Calculated properties

Nb2O5 in C2/m, +1% uniaxial strain parallel to [001]; PET-MAD-S 1.6 (machine-learned potential); volume per atom 17 A^3/atom [observed: unstrained Nb2O5 (C2/m): volume = 14.64 Å³/atom (diffraction)]
RuSn2 in I4/mcm, +2% biaxial strain in the (110) plane, other dimensions held; GGA-PBEsol (remark: without LO-TO splitting); highest phonon wavenumber at q = 0 (without LO–TO splitting) 213 cm^-1
Ag2CdSiSe4 in I-42m; GGA-PBEsol; compression modulus 58 GPa
CdHg3Te4 in I-42m, external pressure of 3 GPa; Stillinger-Weber (force field) (remark: without LO-TO splitting); highest phonon wavenumber at q = 0 (without LO–TO splitting) 198 cm^-1
CdBe4S2Se3 in Imm2, +1.5% uniaxial strain parallel to [010]; r²SCAN; calculated energy band gap 2.7 eV
RuCo3Ni2 in P3m1; HSE (remark: doubtful); volume per atom 12 A^3/atom
NaYIn2I6 in R3; SevenNet-0 (machine-learned potential); compression modulus 13 GPa
BaPdGe3 in I4mm; MACE-MPA-0 (machine-learned potential); volume per atom 22 A^3/atom